| formula | symmetry | case | functional | remark | result | measured |
|---|---|---|---|---|---|---|
| HfSiO4 | Cmmm | (010) surface, 6.6 Å film | MACE-MPA-0 (machine-learned potential) | - | surface energy 0.9 J/m^2 | - |
| ordered Hf0.5Zr0.5O2 | Pc | neutral zirconium-site vacancy, supercell size: 24 atoms, reference: pure elements | GGA-PBE | - | E_form 15.6 eV | - |
| Nb2CN(10-10) slab | P-3m1 | 10.4 Å thick layer | GGA-PBEsol | - | vacuum work function 3.6 eV | - |
| Ba2Ti2S5O | I4/mmm | - | MACE-MPA-0 (machine-learned potential) | - | formation energy -1.9 eV per atom | - |
| Y2ScInN4 | R-3m | (11-20) surface, 8.3 Å film | HSEsol | - | conduction band minimum below the vacuum level 2.3 eV | - |
| ZrO2(100) slab | P42/nmc | 9.0 Å thick layer | GGA-PBEsol | - | calculated bandgap energy 2.9 eV | bulk ZrO2 (tetragonal, P42/nmc): band gap = 5.8 eV |
| Sb2STe2 | R3m | neutral tellurium-site vacancy (3-fold site), supercell size: 35 atoms, reference: pure elements | r2SCAN+D3(BJ) | doubtful: it includes the strain energy of another functional's geometry | E_form 1.5 eV | - |
| HfGeTe4 | Cmc21 | - | GGA-PBE | - | unit-cell edge length a 4.021 Å; unit-cell parameter b 16.97 Å; c-axis lattice parameter 11.07 Å; D_calc 6.695 g/cm^3; mean NN distance 2.755 Å; closest atom–atom distance 2.711 Å | a = 3.979, b = 15.953, c = 10.973 Å (290 K, diffraction, on the paper's own axes), density = 7.35 g/cm³ (orthorhombic, 113 K, X-ray density) |
| ordered ZnS0.5Se0.5 | P3m1 | - | GGA-PBE | - | volume 22 Å³ per atom | - |
| MgY2 | R32 | neutral magnesium antisite on the yttrium site (next to 6 Mg and 6 Y), 24-site supercell | GGA-PBEsol | - | average DOS within approximately ±0.4 eV of the Fermi level 1.318 states/eV per atom | - |
| Zn2Al5 | C2/m | tin at the zinc position, biaxial ε_∥ = +1.5% in (001) ({311} in cubic indices), 1/10 substitution | r²SCAN | - | average DOS within approximately ±0.4 eV of the Fermi level 0.341 states/eV per atom | - |
| ordered Mg0.25Hg0.25Zn0.5S | P3m1 | neutral mercury-site vacancy, supercell size: 32 atoms, reference: pure elements | GGA-PBE | - | E_form 2.3 eV | - |
| ScOs2 | P63/mmc | (10-10) surface, 8.9 Å film | GGA-PBEsol | - | average DOS within approximately ±0.2 eV of the Fermi level 1.143 states/eV per atom | - |
| MnNi4(110) slab | I4/mmm | 5.1 Å thick layer | MEAM (force field) | - | surface energy 1.9 J/m^2 | - |
| Sb2Te3 | R-3m | 2D sheet, 1 monolayer | PBE+D3(BJ) | - | cleavage energy E_cl 0.5 J/m^2 | - |
| La2Pd4CdPb | P-3m1 | (10-10) surface, 8.1 Å film | GGA-PBEsol | - | vacuum work function 3.5 eV | - |